DFT results

HSE06@PBE run on ZrO2 [Pbcn] finished: calculated widest gap near the Fermi level = 6.196 eV, calculated gap between filled and empty levels = 6.196 eV [expt.: ZrO2 (P21/c): band gap = 5.5 eV]
HSEsol run on zircon-type ScPO4 [I41/amd], Si substituting for P, 1 in 6 finished: calculated widest gap near the Fermi level = 5.711 eV, calculated gap between filled and empty levels = 0.515 eV, net spin moment of the cell = 0.998 μB, largest spin moment on one atom = 0.197 μB [expt.: undoped ScPO4 (I41/amd): optical gap = 7.0 eV (single crystal, excitonic)]
HSE06@PBE run on Pb2SnS2Se [#156], neutral Pb-site vacancy (next to 6 S), under +1% of biaxial strain in the (0001) plane, 24-atom cell finished: calculated widest gap near the Fermi level = 0.699 eV, calculated gap between filled and empty levels = 0.699 eV
r2SCAN+D4 run on ordered AlTe0.5Se0.5 [#160], neutral Al-site vacancy (next to 1 Al and 3 Te), 52-atom cell finished: calculated widest gap near the Fermi level = 1.507 eV, calculated gap between filled and empty levels = 0.000 eV
rev-vdW-DF2 run on Se5S [#1], Sb-on-Se substitution (site 2 of 5), 10% Sb finished: calculated widest gap near the Fermi level = 0.327 eV, calculated gap between filled and empty levels = 0.000 eV
HSE06@PBE run on SnSiO4 [Cmmm] finished: calculated widest gap near the Fermi level = 4.130 eV, calculated gap between filled and empty levels = 4.130 eV
DFT-PBE run on ScGaAlN3 [#156] finished: calculated widest gap near the Fermi level = 2.539 eV, calculated gap between filled and empty levels = 2.539 eV
HSEsol run on CaCdBi4O12 [#6] finished: calculated widest gap near the Fermi level = 1.001 eV, calculated gap between filled and empty levels = 1.001 eV
PBE+D3(BJ) run on ordered W0.5Mo0.5SSe [#6] finished: calculated widest gap near the Fermi level = 0.733 eV, calculated gap between filled and empty levels = 0.733 eV [expt.: W0.5Mo0.5SSe (alloy, P63/mmc): optical gap = 1.74 eV (nanostructure, UV-Vis absorbance)]
HSE06@PBE run on Cs3As5O9 [P31m], neutral As vacancy (site 2 of 2), 34-atom cell (remark: doubtful) finished: calculated widest gap near the Fermi level = 2.105 eV
LAK run on 4H-silicon carbide [#186], neutral C antisite on the Si site (site 2 of 2), 32-atom cell finished: calculated widest gap near the Fermi level = 2.149 eV, calculated gap between filled and empty levels = 2.149 eV [expt.: undoped SiC (4H, P63mc): band gap = 3.23 eV (300 K)]
revPBE+D3 run on CaZn2P2 [#164], neutral Zn-site vacancy, 30-atom cell finished: calculated widest gap near the Fermi level = 0.996 eV, calculated gap between filled and empty levels = 0.000 eV